DFT results

Rb2AuCuSe2 (C2/m), +1% uniaxial strain along [100]
functional: r²SCAN
volume: 34 Å³/atom

CuPt-ordered AlInP$_{2}$, at 6 GPa
functional: r²SCAN
volume: 22 Å³/atom

AlIn$_{2}$Sb$_{3}$ (Cm, monoclinic)
functional: r²SCANh+SOC
volume: 33 Å³/atom

LiFePb2O6 (R3)
functional: optPBE-vdW
volume: 12 Å³/atom

FeAl (Pm-3m)
functional: PBEsol
volume: 12 Å³/atom
experiment: volume = 12.32 Å³/atom (diffraction)

AuI$_{4}$K$_{5}$ (C2/m, monoclinic)
functional: r²SCAN
volume: 43 Å³/atom

HgZnSe2 (Pmn21)
functional: r²SCAN
volume: 26 Å³/atom

CaCuGe$_{2}$Pd (I-4m2, tetragonal)
functional: LDA
volume: 17 Å³/atom

Li2TlAsI6 (R-3), -1% uniaxial strain along [0001]
functional: r²SCAN
volume: 38 Å³/atom

CoSiTa$_{4}$ (I422, tetragonal), +1.6% axial strain in the [110] direction
functional: HSE06
volume: 16 Å³/atom

Zn3In (I4/mmm)
functional: MACE-MPA-0 (machine-learned potential)
volume: 18 Å³/atom

BInTi$_{2}$Zr (P4/mmm, tetragonal)
functional: r²SCAN+SOC
volume: 18 Å³/atom

BN (F-43m), +1.6% biaxial strain in the (110) plane
functional: PBEsol
volume: 6 Å³/atom
experiment: unstrained BN (F-43m): volume = 5.91 Å³/atom (diffraction)

1T-niobium ditelluride
functional: HSE06+D3(BJ)
volume: 24 Å³/atom
experiment: NbTe2 (C2/m): volume = 26.20 Å³/atom (diffraction)

Al$_{3}$As$_{6}$Ga$_{2}$In (P3m1, trigonal)
functional: HSE06
remark: doubtful: the cell isn't fully relaxed
volume: 24 Å³/atom

SrAuZn2Sn (I4mm)
functional: AM05
volume: 22 Å³/atom

Cu$_{3}$Pd (R-3m, rhombohedral)
functional: PBEsol
volume: 12 Å³/atom
experiment: Cu3Pd (P4/mmm): volume = 12.50 Å³/atom (diffraction)

Ru3Zn (P-6m2)
functional: PBEsol
volume: 13 Å³/atom

Ag$_{2}$PdS$_{2}$ (Cmc2$_{1}$, orthorhombic)
functional: HSE06
remark: doubtful: it relaxed to a cell whose proportions differ from the given one's by over 8%
volume: 20 Å³/atom

AsLaRu$_{2}$Si (I4mm, tetragonal)
functional: rev-vdW-DF2
volume: 18 Å³/atom

AlGaPSb (Pmm2, orthorhombic)
functional: BLYP
volume: 27 Å³/atom

AgBaLaS$_{3}$ (Cmcm, orthorhombic)
functional: PBEsol
volume: 25 Å³/atom

hexagonal molybdenum disilicide, biaxially strained by -1.2% in the (10-10) plane
functional: r²SCAN
volume: 13 Å³/atom
experiment: unstrained MoSi2 (I4/mmm): volume = 13.42 Å³/atom (diffraction)

As$_{2}$Ga$_{4}$PSb (I-4, tetragonal)
functional: BEEF-vdW
volume: 25 Å³/atom